First-principles data

sodium niobium oxide (Pm$\bar{3}$m) by SCAN0 => theoretical E$_g$^dir 4.957 eV [lab value: NaNbO3 (Pbcm): smallest direct gap = 4.45 eV (295 K, spectroscopic ellipsometry)]
OsIn$_2$ (Fddd) by HSE06 => theoretical E$_g$^dir 1.244 eV
ZrMnGe (I4/mmm), +1.5% uniaxial strain along [001] by SCAN => electronic DOS in a window of about ±0.2 eV centered on the Fermi energy 0.724 states/eV per atom, DOS spin polarization near E$_F$ -31.17 %, max. atomic spin moment m$_s$ 2.703 μB
Ba$_2$CaTaSe$_6$ (C2/m) by OFR2 (remark: doubtful: it includes the strain energy of another functional's geometry) => formation enthalpy -1.50 eV per atom
lanthanum orthoferrite (Imma) by TASK => magnetic moment 0.00 μB/atom [lab value: LaFeO3 (orthorhombic perovskite, Pnma): saturation moment per atom = 0.0088 μB (single crystal, in a saturating field, weak ferromagnetic moment of canted antiferromagnet)]
AuIn$_3$As$_2$S$_2$ (P$\bar{4}$m2), on the lattice of AgIn3As2S2 by HSE06 => theoretical E$_g$^dir 0.194 eV
Sr4P2ClI (R-3m) by PET-MAD-S 1.6 (machine-learned potential) => formation enthalpy -1.85 eV per atom
orthorhombic Al4ZrGeS10 (#38), -0.5% biaxial strain in the (100) plane by GLLB-SC (remark: doubtful) => electron effective mass m* 1.07 m_0
Li$_2$CAs$_2$ (I4/mmm) by AM05 (remark: doubtful) => electron effective mass m* 0.23 m_0
NaLi$_2$Rh$_3$Se$_6$ (R$\bar{3}$), on the lattice of NaLi2Rh3S6 by SCAN0 => theoretical energy band gap 2.22 eV
Hf$_3$TaAl$_2$C$_2$ (P$\bar{3}$m1), P-3m1 order with 17% unlike pairs by PBEsol => electronic DOS in a window of about ±0.4 eV centered on the Fermi energy 0.316 states/eV per atom, energy per atom referenced to the P3m1 atomic arrangement 0.224 meV per atom
CaInF$_6$ (Fm$\bar{3}$m), -3% biaxial strain in the (001) plane by PBEsol => strain energy per atom 17.16 meV per atom, mean in-plane stress σ$_∥$ (positive = tensile) -4.872 GPa